NiPdRu2SiGe3 [Pm] | DFT-HSE06 | calculated energy gap: 0.00 eV
Li3AgLu4Se8 [P-3m1] | DFT (LDA) | hole effective mass (harmonic mean over directions): 0.281 m0
Ni2LuGe2 [I4/mmm] | rVV10 | enthalpy of formation: -0.54 eV atom⁻¹
Al4Ga2P3As3 [Pm] | DFT-r2SCAN | enthalpy of formation: -0.61 eV atom⁻¹
Ru3MnW2 [P4/mmm] | PET-OMat-S (machine-learned potential) (remark: not the ground state) | elastic constant C44: 140.3 GPa | ν (Hill average): 0.305 | longitudinal sound velocity v_l (polycrystalline): 4.985 km s⁻¹ | isotropic aggregate V_S: 2.639 km s⁻¹ | Debye characteristic temperature from elastic data: 362.0 K
In2Ni2Cu [P-3m1] | MACE-MPA-0 (machine-learned potential) | elastic constant C44: 45.03 GPa | ν (Hill average): 0.356 | longitudinal sound velocity v_l (polycrystalline): 4.074 km s⁻¹ | isotropic aggregate V_S: 1.924 km s⁻¹ | Debye characteristic temperature from elastic data: 253.6 K
WNbV10 [C2/m], ordered variant in Immm | HSEsol | N(E) within ~0.4 eV of E_F: 1.159 states/eV per atom
potassium ytterbium diselenide (KYbSe2) [P63/mmc] | DFT-r2SCAN | average volume per atom: 28.0 Å³/atom; vs experimental value: KYbSe2 (R-3m): volume = 27.68 Å³/atom (293 K, diffraction)
HfPtSi [P-62m] | SevenNet-l3i5 (machine-learned potential) | B_0: 189 GPa
Al2LuScO6 [P-3m1] | DFT-r2SCAN | average volume per atom: 10.9 Å³/atom
InKP2S7 [C2] | r2SCAN+D3(BJ) | average volume per atom: 24.6 Å³/atom; vs experimental value: volume = 24.74 Å³/atom (diffraction)
In4ZnP4Se [R3m], cell parameters taken from ZnIn4P4S | DFT-PBEsol | average electron effective mass: 0.06 m0
Cr4LaSe8 [R-3m], alternating spin-up and spin-down (10-10) planes | DFT-HSE06 | calculated energy gap: 0.00 eV
C16H10HgN4S4 [C2], at 1 gigapascals | HSE06+D3 | calculated smallest valence-to-conduction band gap at the same k-point: 3.435 eV
silver(II) fluoride (AgF2) [Immm] | PBEsol+D3(BJ) | N(E) within ~0.2 eV of E_F: 0.599 states/eV per atom | average band velocity magnitude at E_F: 1.929 10⁵ m/s
ordered Mg0.875Zn0.125 [P-6m2] | rVV10 (remark: doubtful) | N(E) within ~0.2 eV of E_F: 0.340 states/eV per atom
Pt4CoGe3 [I4/mmm], cell parameters taken from CoPt4Cu3 | DFT-HSE06 | calculated energy gap: 0.00 eV
Ni3PtY4 [I4/mmm] | SevenNet-l3i5 (machine-learned potential) | elastic constant C44: 12.34 GPa | ν (Hill average): 0.397 | longitudinal sound velocity v_l (polycrystalline): 3.846 km s⁻¹ | isotropic aggregate V_S: 1.592 km s⁻¹ | Debye characteristic temperature from elastic data: 196.8 K
CrTi2Si6 [C222] | BEEF-vdW | average volume per atom: 13.3 Å³/atom
InHg2RbTe4 [I222] | DFT-r2SCAN | average electron effective mass: 0.26 m0
Al4AgCo2 [R-3m], spin-polarized, FM | DFT-PBEsol | average volume per atom: 13.7 Å³/atom
H2Ca2O3 [P-3m1] | HLE17 (remark: doubtful) | average electron effective mass: 0.61 m0
Ag5Sn [Amm2] | DFT-PBEsol | enthalpy of formation: 0.00 eV atom⁻¹
AlPtCoTi [F-43m] | DFT-r2SCAN | 589 nm reflectivity: 50.16 % | refractive index at 589 nm: 4.965 | Im(ñ) at 589 nm: 2.065 | refractive index at 193 nm: 2.100 | Im(ñ) at 193 nm: 2.564